{"formula": "IrPdNi2Si2Ge2", "sg": "Pm, monoclinic", "case": "+1.5% biaxial strain in the (001) plane, other dimensions held", "xc": "LDA", "average DOS within approximately ±0.2 eV of the Fermi level [states/eV per atom]": 0.315}
{"formula": "K-Au compound K2Au3", "sg": "Immm, orthorhombic", "case": "+1.2% biaxial strain in the (001) plane", "xc": "GGA-PBEsol", "cell volume per atom [Å³/atom]": 26.7, "experiment": "unstrained K2Au3 (Immm): volume 27.04 Å³/atom (diffraction)"}
{"formula": "RuCo2NiSi8", "sg": "Pmmm", "case": "-0.75% biaxial strain in the (001) plane", "xc": "r²SCAN", "a-axis lattice constant [Å]": 3.725, "unit cell dimension b [Å]": 5.523, "lattice parameter c [Å]": 7.625, "volumetric mass density [g/cc]": 5.318, "average nearest-neighbor distance ⟨d_NN⟩ [Å]": 2.310, "min. Ru–1NN distance [Å]": 2.412}
{"formula": "Ta-Nb-Co compound TaNb2Co3", "sg": "P4/mmm, tetragonal", "case": "spins ferromagnetic", "xc": "LDA", "average DOS within approximately ±0.4 eV of the Fermi level [states/eV per atom]": 1.625, "maximum site-projected spin moment [μB]": 0.003}
{"formula": "Sn3SiO8", "sg": "Cmmm", "xc": "GGA-PBEsol", "remark": "doubtful", "mean electronic dielectric constant ε_∞": 4.403, "isotropically averaged refractive index n(λ → ∞)": 2.098}
{"formula": "ZrSiS4", "sg": "Cmmm, orthorhombic", "xc": "LDA", "remark": "without LO-TO splitting", "maximum zone-center phonon frequency (no LO-TO splitting) [1/cm]": 457}
{"formula": "Mg5S3Se2", "sg": "R3m, rhombohedral", "xc": "MACE-MPA-0 (machine-learned potential)", "elastic tensor component C44 [GPa]": 16.59, "VRH Poisson's ratio": 0.341, "v_L (polycrystal) [km/s]": 5.516, "S-wave velocity of the polycrystalline material [km/s]": 2.713, "Debye temperature Θ_D from the average sound velocity [K]": 311.0}
{"formula": "2H-copper gallium oxide", "sg": "P6_3/mmc, hexagonal", "xc": "GGA-PBE", "elastic tensor component C33 [GPa]": 445.5, "elastic tensor component C44 [GPa]": 29.72, "VRH Poisson's ratio": 0.328, "v_L (polycrystal) [km/s]": 6.138, "S-wave velocity of the polycrystalline material [km/s]": 3.105, "Debye temperature Θ_D from the average sound velocity [K]": 460.0}
{"formula": "LaSi2TaO8", "sg": "I-4m2, tetragonal", "xc": "GGA-PBE", "cell volume per atom [Å³/atom]": 12.1}
{"formula": "GeSb2Se4", "case": "freestanding sheet", "xc": "LDA", "remark": "doubtful", "ionisation energy [eV]": 5.75}
{"formula": "ThBiTe (thorium bismuth telluride)", "sg": "P4/nmm, tetragonal", "xc": "r²SCAN", "a-axis lattice constant [Å]": 4.526, "lattice parameter c [Å]": 9.235, "volumetric mass density [g/cc]": 9.981, "average nearest-neighbor distance ⟨d_NN⟩ [Å]": 3.269}
{"formula": "Al3GaO6 (aluminum gallium oxide)", "sg": "R3, rhombohedral", "case": "-1% biaxial strain in the (0001) plane", "xc": "GGA-PBEsol", "cell volume per atom [Å³/atom]": 8.7}
{"formula": "Cd2CoGe2O7", "sg": "P-42_1m, tetragonal", "xc": "PBE+U", "magnetic moment [μB/atom]": 0.00}
{"formula": "BeCd3S2Se2", "sg": "P3m1", "case": "-0.5% biaxial strain in the (11-20) plane", "xc": "PET-OMAD-S (machine-learned potential)", "cell volume per atom [Å³/atom]": 23.5}
{"formula": "Ga3AlP3As", "sg": "Cm, monoclinic", "case": "+1.5% uniaxial strain along [010]", "xc": "HSE06@PBE", "theoretical VBM–CBM gap [eV]": 2.02}
{"formula": "In5AlAs6 (indium aluminum arsenide)", "sg": "P-4m2, tetragonal", "xc": "WC", "theoretical VBM–CBM gap [eV]": 0.00}